ordered Sc0.4Ga0.2Al0.4N [Imm2] / AM05 / effective mass of electrons 0.95 m₀
NiAl4 intermetallic [I4/m], (001) slab, 9.7 Å film / revPBE (remark: doubtful: it includes the strain energy of another functional's geometry) / γ_surf 0.81 J/m^2
ordered GaAs0.5Sb0.5 [P3m1], (11-20) slab, 10.6 Å film / DFT (PBEsol) / electron affinity 4.06 eV
calcium magnesium selenide (CaMg3Se4) [Pm-3m] / DFT (LDA) / calculated electronic band gap 1.48 eV
zinc silicon nitride (ZnSiN2) [P3m1], (11-20) slab, 9.1 Å film / HSE06@PBE / IP 6.15 eV
ordered GaSe0.75S0.25 [P3m1], iron incorporated on the gallium sublattice (site 6 of 8), 1 in 24 / vdW-DF2 / net spin magnetization integrated over the cell 3.002 μ_B / maximum atom-resolved spin moment 2.790 μ_B
Sr2TiNbO6 [Fm-3m] / DFT (PBE) / formation energy per atom -3.04 eV atom⁻¹
Bi2InSbTe6 [Pm], two-dimensional (2D) nanosheet, 2 layers / RPBE+D3 (remark: doubtful) / electron affinity 4.81 eV
magnesium tantalate (MgTa2O6) [P42/mnm], (001) slab, 18.4 Å film / DFT (LDA) (remark: doubtful: it includes the strain energy of another functional's geometry) / γ_surf 2.58 J/m^2
YAg4In intermetallic [F-43m], neutral silver on the yttrium site, 24-atom cell, from the pure elements / DFT (LDA) (remark: doubtful) / E_form 2.50 eV
ordered Ta0.5Nb0.5C [C2/m] / PET-OMAD-S (machine-learned potential) (remark: without LO-TO splitting) / maximum zone-center phonon frequency (no LO-TO splitting) 688 cm^-1
nickel telluride (Ni3Te2) [P21/m], (010) slab, 7.6 Å film / DFT (PBE) / N(E) within ~0.2 eV of E_F 1.058 states/eV per atom
Zr2Fe [I4/mcm], Al substituting for Fe, 1 in 8 / DFT (PBEsol) / N(E) within ~0.4 eV of E_F 1.119 states/eV per atom
WSeTe [P-3m1], two-dimensional (2D) nanosheet, 3 layers / PBE+D3(BJ) (remark: doubtful) / electron affinity 4.10 eV
zinc indium telluride (Zn3In2Te6) [P3m1], germanium incorporated on the indium sublattice (4-fold site), 1 in 6 / DFT (PBEsol) (remark: doubtful: the moment doesn't fit the electron count, so bands are partly filled on this k-mesh) / net spin magnetization integrated over the cell 0.555 μ_B / maximum atom-resolved spin moment 0.070 μ_B
cobalt (Co) [Fm-3m], (111) slab, 12.0 Å film / DFT (PBEsol) / γ_surf 2.46 J/m^2; vs lab value: Co (Fm-3m): mean surface energy = 2.282 J/m² (high temperature, near melting point)
FeCo2Ni2 intermetallic [C2/m], (100) slab, 14.2 Å film / RPBE / magnetization M 1.46 μ_B/atom
CaHF [F-43m], (110) surface, 7.6 Å film / DFT (PBEsol) / electron affinity 0.91 eV
BaSrHf2O6 [I-42m], (100) surface, 8.8 Å film / vdW-DF-C09 (remark: doubtful: it includes the strain energy of another functional's geometry) / γ_surf 1.61 J/m^2
rocksalt cerium arsenide / DFT (r2SCAN) / N(E) within ~0.4 eV of E_F 0.912 states/eV per atom / spin polarization around the Fermi energy 77.83 % / maximum atom-resolved spin moment 0.809 μ_B; vs lab value: ordered moment = 0.8 μB (for Ce)
cobalt mononitride (CoN) [F-43m], (110) slab, 4.5 Å film / vdW-DF-cx / N(E) within ~0.2 eV of E_F 0.700 states/eV per atom
Co2FeAl [Fm-3m], (110) surface, 6.0 Å film / DFT (PBEsol) / vacuum work function 4.88 eV
zirconium tin telluride (ZrSnTe4) [P2/m] / PET-OMat-S (machine-learned potential) (remark: doubtful: it includes the strain energy of another functional's geometry) / formation energy per atom -0.46 eV atom⁻¹
In2SSe2 [Cm], two-dimensional (2D) nanosheet, 1 layer / PBE+D3(BJ) / average nearest-neighbor distance 2.590 angstrom / separation of the outermost nuclei along the surface normal 6.486 angstrom / lattice parameter along the a axis 3.878 angstrom / cell length b 6.887 angstrom
hexagonal-diamond Ge [P63/mmc], (11-20) surface, 8.0 Å film, hydrogen-capped / rSCAN / electron affinity 3.19 eV
W3GeSi5 [Fmm2] / DFT (PBEsol) / N(E) within ~0.4 eV of E_F 0.149 states/eV per atom
chalcopyrite magnesium silicon phosphide, neutral phosphorus-site vacancy, 32-atom cell, from the pure elements / PBEsol+D3 (remark: doubtful: it includes the strain energy of another functional's geometry) / E_form 2.88 eV
lanthanum niobate (LaNbO4) [I41/a], (001) slab, 8.8 Å film / rev-vdW-DF2 / electron affinity 3.21 eV
molybdenum chromium silicide (MoCrSi2) [P21], (001) slab, 9.4 Å film / DFT (PBEsol) / calculated electronic band gap 0.00 eV
TaC [F-43m], (110) surface, 5.0 Å film / PET-OMat-S (machine-learned potential) / γ_surf 1.95 J/m^2; vs lab value: TaC (phase not stated): mean surface energy = 1.29 J/m² (1373 K)
HfSSe, neutral selenium-site vacancy in a sheet, 36-atom cell / DFT (LDA) / separation of the outermost nuclei along the surface normal 3.204 angstrom / average nearest-neighbor outward relaxation at the defect site 0.354 angstrom / maximum change in position of a host atom 0.355 angstrom
Zn2SO [Cm] / DFT (PBEsol) / separation of the closest pair of atoms 1.960 angstrom